First-principles data

formula & space group & system & theory & remark & result & experimental value \\
\hline
ordered CdS$_{0.75}$Se$_{0.25}$ & Cm, No. 8 & -3% biaxial strain in the (001) plane & DFT (PBE) & - & V/N 26.3 Å³/atom & - \\
ferroelectric RbH$_2$PO$_4$ & - & - & PBE+D3(BJ) & doubtful: it includes the strain energy of another functional's geometry & relative total energy (P21/c phase taken as zero) -5.61 meV/atom & - \\
β-MnO2 & P42/mnm & - & DFT (PBE) & not the ground state & formation energy per atom -1.66 eV per atom & formation enthalpy = -124.2 kcal/mol (pyrolusite, 298 K) \\
CoPdAgIn & F$\bar{4}$3m, No. 216 & at 4 GPa & r2SCAN+rVV10 & - & net magnetic moment μ 0.51 μ_B/atom & - \\
MoTiS2Te2 & - & sheet & DFT (PBE) & - & average DOS within approximately ±0.2 eV of the Fermi level 0.840 states/eV per atom & - \\
LaAuCdCu & F$\bar{4}$3m, No. 216 & at 8 GPa & vdW-DF-cx & - & average DOS within approximately ±0.2 eV of the Fermi level 0.825 states/eV per atom; mean magnitude of the group velocity on the Fermi surface 4.744 10⁵ m/s & - \\
CaBe$_2$CS & P3m1, No. 156 & +3.6% biaxial strain in the (0001) plane, other dimensions held & SevenNet-l3i5 (machine-learned potential) & - & total energy per atom referenced to zero strain 23.87 meV/atom; average of the two in-plane principal stresses (tension taken as positive) 7.414 GPa & - \\
PdNi & Fd$\bar{3}$m, No. 227 & - & SevenNet-l3i5 (machine-learned potential) & - & Hill-averaged shear modulus G$_H$ 61.15 GPa; Young's modulus (Voigt–Reuss–Hill average) 162.8 GPa; largest normal-mode wavenumber at the simulation cell's Brillouin-zone center 270.6 cm-1; energy relative to the R$\bar{3}$m ordering 7.660 meV/atom; ν$_{VRH}$ 0.331; longitudinal sound speed in the polycrystalline material 4.870 km s⁻¹ & - \\
SnGe & P63mc & at 1.5 GPa & DFT (r2SCAN) & - & V/N 28.0 Å³/atom & - \\
Sn$_2$HfTiO$_6$ & Amm2, No. 38 & - & DFT (PBEsol) & - & lowest zone-center optical phonon frequency (negative if imaginary) -99.59 cm-1; mean clamped-ion dielectric constant 6.727; long-wavelength index of refraction (isotropic average) 2.594 & - \\
LaSc$_4$InN$_6$ & C2/m, No. 12 & - & DFT (PBE) & - & hole effective mass (harmonic mean over directions) 0.492 m₀ & - \\
PtPdGeSi & Pmc2$_1$, No. 26 & - & DFT (PBEsol) & - & formation energy per atom -0.57 eV per atom & - \\
YScGa2N4 & R-3m & - & rVV10 & - & hole effective mass (harmonic mean over directions) 0.685 m₀ & - \\
RuFe & R$\bar{3}$m, No. 166 & - & DFT (PBE) & not the ground state & net magnetic moment μ 0.97 μ_B/atom & - \\
PtPdSi$_2$ & P2$_1$/m, No. 11 & - & DFT (PBEsol) & - & shortest Pd–neighbor distance in the first coordination shell 2.419 Å; longest center-to-vertex distance in the Pd coordination polyhedron 2.872 Å & - \\
InGa$_2$N$_3$ & P3m1, No. 156 & +4.5% shear strain between [11-20] and [0001] & PW91 & - & hole effective mass (harmonic mean over directions) 0.333 m₀ & - \\
SrAl$_2$HfO$_6$ & P4/mmm, No. 123 & - & DFT (PBE) & - & formation energy per atom -2.92 eV per atom & - \\
CuLaNb$_2$O$_7$ & I$\bar{4}$m2, No. 119 & - & SevenNet-l3i5 (machine-learned potential) & - & V/N 13.7 Å³/atom & - \\
InGa$_2$Sb$_2$As & Cm, No. 8 & - & PET-MAD-S 1.6 (machine-learned potential) & - & B$_0$ 50 GPa & - \\
Ca$_2$PdHgO$_4$ & P4/mmm, No. 123 & - & SevenNet-0 (machine-learned potential) & - & V/N 17.9 Å³/atom & - \\
HfZrSiGeTe$_8$ & - & sheet, +2% uniaxial strain along a shortest lattice vector & DFT (r2SCAN) & - & hole effective mass (harmonic mean over directions) 1.034 m₀; total energy per atom referenced to zero strain 3.181 meV/atom; σ$_{2D}$ (uniaxial, tensile positive) 1.350 N/m & - \\
TiVC & R3m, No. 160 & - & DFT (PBE) & - & ρ$_{0λ}$ averaged over transport directions 9.144 10⁻¹⁶ Ω m²; basal-plane resistivity scaling figure of merit (ρ$_{0λ}$) 9.942 10⁻¹⁶ Ω m²; ρ$_{0λ}$ along c 7.880 10⁻¹⁶ Ω m²; ν$_{VRH}$ 0.380; longitudinal sound speed in the polycrystalline material 6.714 km s⁻¹; polycrystalline shear wave velocity 2.956 km s⁻¹ & - \\
FeCoNiSi$_6$ & Imm2, No. 44 & - & SevenNet-l3i5 (machine-learned potential) & - & lowest zone-center optical phonon frequency (negative if imaginary) 109.7 cm-1 & - \\
IrPtO$_4$ & P$\bar{3}$m1, No. 164 & +1.6% biaxial strain in the (0001) plane, other dimensions held & PBE+D3(BJ) & - & mean NN distance 2.048 Å; shortest O–neighbor distance in the first coordination shell 2.038 Å; longest center-to-vertex distance in the O coordination polyhedron 2.057 Å & - \\
WC-type VN & - & +1% uniaxial strain along [1-100] & RPBE & doubtful & average DOS within approximately ±0.2 eV of the Fermi level 0.152 states/eV per atom & - \\
Zn$_3$Sb$_2$ & Pn$\bar{3}$m, No. 224 & at 3 GPa & DFT (r2SCAN) & - & lattice constant a 6.176 Å; ρ 6.199 g cm⁻³; mean NN distance 2.674 Å; shortest Sb–neighbor distance in the first coordination shell 2.674 Å; longest center-to-vertex distance in the Sb coordination polyhedron 2.674 Å; volume change -4.909 % & Zn3Sb2 (phase not stated) at ambient pressure: density = 6.327 g/cm³ \\
HfZr$_2$NbO$_8$ & Pmm2, No. 25 & +1.6% uniaxial strain along [001] & DFT (PBE) & doubtful & average DOS within approximately ±0.4 eV of the Fermi level 0.262 states/eV per atom & - \\
CuAlTi$_2$O$_6$ & R3, No. 146 & - & rigid-ion Morse (force field) & - & Hill-averaged shear modulus G$_H$ 80.67 GPa; Young's modulus (Voigt–Reuss–Hill average) 211.8 GPa; elastic constant C$_{11}$ 356.6 GPa; elastic constant C$_{12}$ 142.1 GPa; elastic constant C$_{13}$ 87.32 GPa; elastic constant C$_{33}$ 352.3 GPa & - \\
cubic SrRuO3 & Pm-3m & - & DFT (PBE) & - & average DOS within approximately ±0.2 eV of the Fermi level 0.507 states/eV per atom; spin polarisation in the vicinity of the Fermi level 3.17 %; max. atomic spin moment m$_s$ 0.979 μ_B & SrRuO3 (Pnma): ordered moment = 1.4 μB (for Ru, neutron powder diffraction) \\
LiHTaNbO$_6$ & R3, No. 146 & - & SevenNet-0 (machine-learned potential) & - & V/N 10.0 Å³/atom & - \\
PtS & P42/mmc & +1.5% biaxial strain in the (100) plane & PET-OMAD-S (machine-learned potential) & without LO-TO splitting & ω$_{max}$(Γ) 445 cm-1 & - \\
InAlO$_3$ & Pm$\bar{3}$m, No. 221 & at 4 GPa & SevenNet-0 (machine-learned potential) & - & V/N 10.0 Å³/atom & - \\